Calculated properties

[DFT-r2SCAN] BaBiO2Cl (130) surface (space group Cmcm), top layer BiO2Cl, then Ba: outward relaxation of surface Bi atoms relative to the slab center = 0.10 Å, outward relaxation of surface O atoms relative to the slab center = -0.07 Å, outward relaxation of surface Cl atoms relative to the slab center = -0.15 Å
[DD-RSH-CAM] LaSi2P6 (space group Cmc21), interstitial H (H_i): (1+/1-) thermodynamic transition level above the valence band edge = 1.01 eV, (1+/1-) thermodynamic transition level below the conduction band edge = 0.42 eV
[r²SCAN+rVV10] La5Sb3Br (space group P63/mcm), (10-11) surface, ending in La over Sb: work function = 2.93 eV
[DFT-r2SCAN] Cu2ZnSnSeS3 (space group P1), (11-1) surface, ending in Cu over SnS2, from the bulk band edges: ionization potential (IP) = 5.40 eV
[r²SCAN+rVV10] CaSn3Br8 (space group R-3m): single-layer electron affinity = 3.84 eV, layer thickness between outermost atomic planes = 3.37 Å, single-layer strain on separation from the parent crystal = -0.6 %, interlayer distance in the bulk crystal = 6.24 Å, shortest interlayer contact = 3.85 Å
[r²SCAN with HSE06 band edges] AgBi4F13 (space group I-4), missing F atom (v_F), 8g site at (0.07, 0.36, 0.89) (remark: further charges may be stable): (1+/1-) thermodynamic transition level above the valence band edge = 3.78 eV, (1+/1-) thermodynamic transition level below the conduction band edge = 1.88 eV
[r²SCAN with HSE06 band edges] karrooite (MgTi2O5) (space group Cmcm), N on O's site, site 8f at 0 0.31 0.06, in the growth that favours it most: defect formation energy ΔHD,q (q = +3, EF = EV) = -2.52 eV, defect formation energy ΔHD,q (q = +2, EF = EV) = -0.82 eV, defect formation energy ΔHD,q (q = 0, EF = EV) = 2.67 eV, defect formation energy ΔHD,q (q = -1, EF = EV) = 4.49 eV
[DFT-HSE06] ZnTe (space group P63mc), Te vacancy, site 2b at 1/3 2/3 0.84 (remark: further charges may be stable): (2+/0) thermodynamic transition level above the valence band edge = 0.90 eV, (2+/0) thermodynamic transition level below the conduction band edge = 1.43 eV, (0/2-) thermodynamic transition level above the valence band edge = 1.65 eV, (0/2-) thermodynamic transition level below the conduction band edge = 0.68 eV
[r²SCAN with HSE06 band edges] Ca5Si2O8(CO3) (space group P21/c), B dopant on a Si site (B_Si), 4e site (0.44, 0.22, 0.37): number of unpaired electrons in the +1 charge state = 0.00, number of unpaired electrons in the 0 charge state = 1, number of unpaired electrons in the -1 charge state = 0.00
[DFT-r2SCAN] Mg5Rh4Au (space group P4/mmm), (101) surface, ending in half a plane of MgAu over MgRh: outward relaxation of surface Mg atoms relative to the slab center = -0.31 Å, outward relaxation of surface Au atoms relative to the slab center = 0.12 Å
[DFT-HSE06] SnPO3F (space group P21/c), Pr dopant on a Sn site (Pr_Sn) (remark: further charges may be stable; 4f levels left out): (1+/1-) thermodynamic transition level above the valence band edge = 3.75 eV, (1+/1-) thermodynamic transition level below the conduction band edge = 0.71 eV
[r²SCAN+rVV10 with HSE06 band edges] CdZnSe2 (space group R3m), Se on Zn's site, in the growth that favours it most: formation energy with the Fermi level at midgap = 1.49 eV
[DFT-r2SCAN] Ba2Rh2In3 (space group C2/m), (010) surface, ending in Ba2Rh2In3 over Ba2Rh2In3: direction-averaged surface stress (tensile positive) = 0.8 N/m
[DFT-r2SCAN] AgZn2AlSe4 (110) surface (space group I-42m), top layer AgAlSe2, then Se, from the bulk band edges: CBM depth below vacuum = 4.16 eV
[r²SCAN+rVV10] AgCuF5 (space group Cmcm): M_tot (monolayer) = 1 μB per formula unit, layer thickness between outermost atomic planes = 2.53 Å, interlayer distance in the bulk crystal = 5.07 Å, shortest interlayer contact = 2.66 Å
[r²SCAN+rVV10] HgB2C8N8 (space group P-3m1): exfoliation energy per unit area = 22.4 meV/Å², layer exfoliation energy (ΔE_exf) = 62 meV atom⁻¹, monolayer ionization energy = 9.92 eV
[r²SCAN+rVV10] BiS2 (space group P21): atomic volume = 24.0 Å^3/atom
[DFT-r2SCAN] ordered ZnSn0.5Ge0.5N2 (110) surface (space group Pmn21), top layer Sn, then N, from the bulk band edges: CBM depth below vacuum = 4.09 eV
[r²SCAN+rVV10 with HSE06 band edges] Cu2ZnGeTe4 (space group I-4), Li dopant on a Zn site (Li_Zn), optimal growth conditions for forming the defect: defect formation energy ΔHD,q (q = 0, EF = EV) = 0.47 eV, defect formation energy ΔHD,q (q = -1, EF = EV) = 0.49 eV
[r²SCAN with HSE06 band edges] Bi3In5S12 (space group C2/m), native S interstitial (S_i), optimal growth conditions for forming the defect (remark: further charges may be stable): defect formation energy ΔHD,q (q = +5, EF = EV) = -3.26 eV, defect formation energy ΔHD,q (q = +4, EF = EV) = -2.88 eV, defect formation energy ΔHD,q (q = +3, EF = EV) = -2.00 eV, defect formation energy ΔHD,q (q = +2, EF = EV) = -1.39 eV, defect formation energy ΔHD,q (q = 0, EF = EV) = 1.39 eV, defect formation energy ΔHD,q (q = -2, EF = EV) = 5.55 eV
[r²SCAN with HSE06 band edges] CaAg2O4 (space group I41/a), Li dopant on a Ca site (Li_Ca) (remark: further charges may be stable): E_ZPL (electron capture, initial charge 0) = 1.93 eV, structural relaxation energy after a defect of charge 0 captures an electron = 0.20 eV, mean energy of the phonons coupled to electron capture by a center of charge 0 = 47 meV, lower limit of the Huang-Rhys parameter for electron capture at q = 0 = 4.3, classical nonradiative multiphonon (NMP) barrier for electron capture in charge state 0 = 3.62 eV, Eem (radiative e⁻ capture, initial charge 0) = 1.72 eV
[r²SCAN+rVV10 with HSE06 band edges] C15H10CdO6 (space group P2/c), S dopant on an O site (S_O), 4g site at (0.15, 0.13, 0.43): E_ZPL (electron capture, initial charge +1) = 2.68 eV, structural relaxation energy after a defect of charge +1 captures an electron = 0.82 eV, mean energy of the phonons coupled to electron capture by a center of charge +1 = 84 meV, classical nonradiative multiphonon (NMP) barrier for electron capture in charge state +1 = 1.07 eV, Eem (radiative e⁻ capture, initial charge +1) = 1.86 eV, 300 K emission peak width (FWHM) for capture of a CBM electron by the +1 charge state = 0.64 eV
[r²SCAN+rVV10] InP (110) surface, top layer InP, then InP, from the bulk band edges: CBM depth below vacuum = 4.32 eV [observed: electron affinity 4.4 eV ((110) face, derived from the photoelectric threshold)]
[DFT-HSE06] alpha-Sr3(PO4)2 (space group R-3m), (01-15) surface, ending in O over 2 O, from the bulk band edges: ionization potential (IP) = 7.87 eV